Computed values

Q: What does r2SCAN give for hafnium incorporated on the scandium sublattice (HfSc) (site 2 of 2) in Sc3S4 [Cmmm] (1 in every 12 substituted)?
A: The ΔE_sub is 1.31 eV.

Task: estimate the r2SCAN result for calcite-type ScBO3.
Answer: mean atomic volume 10.0 Å3/atom
In the lab, it shows a volume of 9.93 Å³/atom (diffraction).

Q: What does r2SCAN give for Zn substituting for As in ThCr2Si2-type BaRu2As2 [I4/mmm] (10% Zn)?
A: The average DOS within approximately ±0.4 eV of the Fermi level is 0.443 states/eV per atom.

Task: estimate the PBEsol result for Ba2SrAu2Zn2As4 [C2/m].
Answer: Ba–neighbour distance averaged over the 12 closest atoms 3.420 Å and Sr–neighbour distance averaged over the 12 closest atoms 3.394 Å

Task: estimate the HSE06 result for a neutral Rh-on-Pt antisite (site 5 of 5) in WRhPt14 [P4/mmm] (32-atom cell).
Answer: average DOS within approximately ±0.4 eV of the Fermi level 0.886 states/eV per atom

Q: What does SCAN+rVV10 give for TlK2PO4(100) [Imm2] (14.2 Å thick layer) (remark: doubtful: it includes the strain energy of another functional's geometry)?
A: The surface energy γ is 0.57 J/m2.

Task: estimate the HSE06 result for the (100) surface of Cu2InAlSe4 [I-42m] (5.7 Å film).
Answer: E_vac − E_CBM 3.75 eV

Task: estimate the PBEsol result for Rh2IrTi3(101) [P4/mmm] (8.4 Å thick layer).
Answer: E_vac − EF 3.84 eV

Task: estimate the LDA result for W11MoS6Te18 [P31m].
Answer: theoretical gap between the highest occupied and lowest unoccupied levels 0.000 eV

Task: estimate the PBEsol result for NbTa8(110) [I4/mmm] (20.9 Å thick layer).
Answer: E_vac − EF 4.84 eV

Task: estimate the r2SCAN+D3(BJ) result for an isolated sheet of Re2STe3 [P-1] (1L).
Answer: E_vac − E_CBM 3.94 eV

Q: What does rVV10 give for the neutral lithium interstitial (Li_i) in InHS [P-1] (24-atom host supercell)?
A: The max. displacement of host atoms is 0.693 Å.

Task: estimate the PBEsol result for a neutral aluminum-site vacancy (VAl) in Al3NiPtCoZr3 [P3] (relative to the pure elements, supercell of 27 atoms).
Answer: formation energy E_f 2.98 eV

Q: What does PBEsol give for the (100) surface of Pb5SSe2Te2 [Imm2] (8.8 Å film)?
A: The surface energy γ is 0.33 J/m2.

Task: estimate the optB88-vdW result for Zr2Zn3 [P4/mbm].
Answer: average DOS within approximately ±0.4 eV of the Fermi level 0.538 states/eV per atom

Task: estimate the r2SCAN result for Al4Ni [I4/mmm] (remark: doubtful).
Answer: average DOS within approximately ±0.4 eV of the Fermi level 0.368 states/eV per atom